1. In2Ga3AlAs6 (P3m1): r2SCAN meta-GGA crystal density 5.143 g/cc, average distance from each atom to its closest neighbor 2.485 Å, lattice parameter a 4.097 Å, lattice parameter c 20.33 Å, mean distance between the arsenic site and the 4 closest atoms 2.521 Å
2. Cs4Au2SbP (Amm2): DFT-LDA volume per atom 34.7 A^3/atom
3. Ni2PtAg3Bi6 (R-3), (0001) biaxial strain, ε = -0.5%: PET-OMAD-S (machine-learned potential) lowest optical phonon frequency at Γ (imaginary shown as negative) 47.64 cm^-1
4. MgB2GeN4 (I-42m), at p = 4 GPa: r2SCAN meta-GGA (remark: without LO-TO splitting) maximum zone-center phonon frequency (no LO-TO splitting) 952 cm^-1
5. CdCN2 (I-42d), on the lattice of ZnCN2: GAM (remark: doubtful: a control may not isolate what it is meant to, or may not be quite as described) computed lowest direct bandgap 2.653 eV
6. Ta2HfW5 (Pmm2): r2SCAN meta-GGA resistivity ρ at 300 K 67.2 μΩ cm
7. CsRb2SbF6 (R3): PET-MAD-S 1.6 (machine-learned potential) Debye temperature (elastic) 145.8 K
8. InAl3P3Sb (Pmm2), (001) biaxial strain, ε = +3%: r2SCAN+rVV10 volume per atom 24.2 A^3/atom
9. AlB4N5 (R3m), at p = 10 GPa: PET-OMAD-S (machine-learned potential) Tr(κ_L)/3 at 300 K 194.1 W/(m·K), lattice contribution to the thermal conductivity normal to the c axis at 300 K 257.9 W/(m·K), mean κ_lat of the monoisotopic crystal at T = 300 K 233.0 W/(m·K)
10. InGaAl4P6 (P3m1), (0001) biaxial strain, ε = -2%: DFT (PBEsol) computed lowest direct bandgap 1.571 eV
11. AuCd-type MoIr: DFT (PBEsol) lattice parameter a 4.407 Å, lattice constant b 2.747 Å, lattice parameter c 4.798 Å, crystal density 16.48 g/cc, average distance from each atom to its closest neighbor 2.701 Å; vs expt.: a = 4.429, b = 2.752, c = 4.804 Å (diffraction, on the paper's own axes)
12. La2RhTe (R-3m): r2SCAN meta-GGA lowest optical phonon frequency at Γ (imaginary shown as negative) 68.99 cm^-1
13. GaPbIO6 (P312), (0001) biaxial strain, ε = +0.5%: DFT-LDA mean clamped-ion dielectric constant 4.584, mean long-wavelength refractive index 2.141
14. CdIn2GeN4 (I-42m): PET-MAD-S 1.6+D3(BJ) (machine-learned potential) G_VRH 59.83 GPa, Hill-averaged Young's modulus 158.4 GPa, single-crystal elastic constant C11 206.9 GPa, single-crystal elastic constant C12 125.1 GPa, single-crystal elastic constant C13 128.9 GPa, single-crystal elastic constant C33 173.0 GPa
15. Sc2GaAlN4 (C2/m), at p = 2 GPa: MS0 computed E_g 1.70 eV
16. CoCuTi2 (Imm2): r2SCAN meta-GGA compression modulus 156 GPa